With EAM (force field), we obtain for FeCo₂Ni₃ (space group P4mm, No. 99) a polycrystalline shear modulus in the Voigt-Reuss-Hill approximation of 67.18 GPa, a Hill Young's modulus E_H of 177.7 GPa, a C11 of 288.8 GPa, a C12 of 66.87 GPa, a C13 of 146.4 GPa and a C33 of 203.6 GPa.

Calculations on a (001)-oriented surface of rutile GeO₂ (space group P4₂/mnm, No. 136) (4.4 Å film) with SevenNet-l3i5 (machine-learned potential) yield a γ_surf of 2.05 J/m2.

With DFT (PBEsol), we obtain for HfV₂TiO₈ (space group Pm, No. 6) a magnetization M of 0.17 μB per atom.

With r2SCAN meta-GGA, we obtain for In substituting for Ti (site 3 of 3) in TiSiC2 (space group P3m1) (1 in 9) a total spin moment per cell of 0.991 Bohr magnetons and a maximum spin magnetic moment on a single atom of 0.063 Bohr magnetons.

Calculations on InGaO₃ (space group Cm, No. 8) with MACE-MPA-0+D3(BJ) (machine-learned potential) yield an atomic volume of 12.2 Å^3/atom. In the lab, InGaO3 (P63/mmc) shows a volume of 11.42 Å³/atom (diffraction).

With DFT (PBE), we obtain for a (100)-oriented surface of BiSi₂NbO₈ (space group I-4m2, No. 119) (3.4 Å film) an ionization energy of 6.58 eV.

Calculations on the Vac_Ru (q = 0) defect in TiRu₂Al (space group P4/mmm, No. 123) (32-atom cell, from the pure elements) with optB88-vdW (remark: doubtful: it includes the strain energy of another functional's geometry) yield a defect formation enthalpy ΔH_f of 2.06 eV.

Calculations on the (11-20) surface of BiSb (space group R3m) (11.2 Å film) with PET-OMAD-S (machine-learned potential) yield a γ_surf of 0.56 J/m2.

With MACE-MPA-0 (machine-learned potential), we obtain for the (100) surface of FeAs2 (space group Pnnm) (7.9 Å film) a γ_surf of 1.82 J/m2.

With DFT (PBE), we obtain for a (110)-oriented surface of MnNiAgGa (space group P4mm, No. 99) (4.0 Å film) a workfunction of 4.32 eV.

With SevenNet-l3i5 (machine-learned potential), we obtain for ordered Ge₀.₇₅Si₀.₂₅ (space group C2/m, No. 12) a heat of formation of 0.01 eV/atom.

With DFT-LDA, we obtain for the (110) surface of Pd (space group Fm-3m) (13.9 Å film) a workfunction of 5.28 eV. In the lab, it shows a work function of 5.07 eV ((110) face, from a review of measurements).

Calculations on the Al_Sn defect in CdSnF₆ (space group R-3, No. 148) (1 in 4) with DFT (PBE) yield a cell length a of 5.504 Å, a lattice parameter c of 14.61 Å, a ⟨d⟩ from the doped site to its 6 NNs of 1.836 Å and a volumetric strain based on volume per atom of -3.153 %.

Calculations on Bi2Se3 (space group Pnma) with DFT (PBEsol) yield an atomic volume of 27.4 Å^3/atom. As measured, it has a volume of 28.11 Å³/atom (diffraction).

With DFT (PBEsol), we obtain for the (110) surface of PbGe (space group F-43m) (4.6 Å film) an ionization energy of 4.33 eV.

Calculations on the (111) surface of Co (space group Fm-3m) (10.2 Å film) with DFT (PBE) yield a workfunction of 5.00 eV. When Co (fcc, Fm-3m) is measured, the work function is 5 eV.